First-principles data

When Ag<sub>3</sub>Cd<sub>3</sub>AsP<sub>2</sub> (space group P-6, hexagonal) is calculated with PBEsol, the calculated density is 7.913 g/cc, the mean nearest-neighbour distance is 2.672 Å, the cell parameter a is 6.969 Å, the cell parameter along the c axis is 3.980 Å and the average Cd-site bond length (15 nearest neighbors) is 3.205 Å. We ran PBEsol on OsRb<sub>2</sub>Br<sub>6</sub> (space group Fm-3m, cubic) and found that its calculated density is 5.060 g/cc, its mean nearest-neighbour distance is 2.739 Å, its cell parameter a is 10.33 Å and its average Rb-site bond length (12 nearest neighbors) is 3.655 Å. Experimentally, OsRb2Br6 (Fm-3m) has a = 10.427 Å (single crystal, 250 K, single-crystal X-ray diffraction). When Cu<sub>2</sub>CaP<sub>2</sub> (space group I4/mmm, tetragonal) is calculated with PBEsol, the calculated density is 5.009 g/cc, the mean nearest-neighbour distance is 2.467 Å, the cell parameter a is 3.961 Å, the cell parameter along the c axis is 9.682 Å and the average P-site bond length (5 nearest neighbors) is 2.342 Å. When ZrTaSi2 (space group P21/m) is calculated with PBEsol, the calculated density is 8.501 g/cc, the mean nearest-neighbour distance is 2.536 Å, the cell parameter a is 5.131 Å, the unit-cell parameter b is 3.760 Å, the cell parameter along the c axis is 6.651 Å and the β (conventional cell) is 91.38 degrees.